Simulation summary

Within PBE+D3(BJ), aluminum chloride [C2/m] (uniaxial [010] strain of +1%) (remark: without LO-TO splitting) is found to have a top optical phonon of 439 cm⁻¹.
Within MACE-MPA-0 (machine-learned potential), Sr2Hf2SiCl5 [Immm] (remark: without LO-TO splitting) is found to have a top optical phonon of 380 cm⁻¹.
Within PBEsol, ordered HgS$_{0.5}$Se$_{0.5}$ [P3m1] ((0001) in-plane biaxial strain of -2.4%) (remark: without LO-TO splitting) is found to have a top optical phonon of 257 cm⁻¹.
Within SevenNet-l3i5 (machine-learned potential), TaCrRu2N4 [P3m1] (remark: without LO-TO splitting) is found to have a top optical phonon of 681 cm⁻¹.
PdCoB [Fmmm] was studied in PET-OMat-S (machine-learned potential) (remark: without LO-TO splitting), where its top optical phonon equals 447 cm⁻¹.
Within SevenNet-0 (machine-learned potential), Rb$_{2}$NbPAs [Immm] (remark: without LO-TO splitting) is found to have a top optical phonon of 199 cm⁻¹.
delafossite silver gallium oxide [R$\bar{3}$m] was studied in r²SCAN (remark: without LO-TO splitting), where its top optical phonon equals 668 cm⁻¹. Measurements on AgGaO2 (R-3m) find a highest zone-centre phonon of 674 cm⁻¹ (3-layer polytype, powder, Raman).
Within PET-OMat-S (machine-learned potential), CsRbCl8 [Pc] (remark: without LO-TO splitting) is found to have a top optical phonon of 378 cm⁻¹.
Within r2SCAN+D3(BJ)-ATM, K$_{2}$Sb$_{2}$Al$_{2}$O$_{7}$ [P$\bar{3}$m1] (remark: without LO-TO splitting) is found to have a top optical phonon of 1012 cm⁻¹.
B2 NiGa [Pm$\bar{3}$m] was studied in SevenNet-l3i5 (machine-learned potential) (remark: without LO-TO splitting), where its top optical phonon equals 189 cm⁻¹.
HfVNi$_{2}$ [P4/mmm] was studied in SevenNet-l3i5 (machine-learned potential) (remark: without LO-TO splitting), where its top optical phonon equals 312 cm⁻¹.
Within GFN1-xTB (tight binding), Al$_{6}$P$_{5}$As [Pmm2] (remark: without LO-TO splitting) is found to have a top optical phonon of 417 cm⁻¹.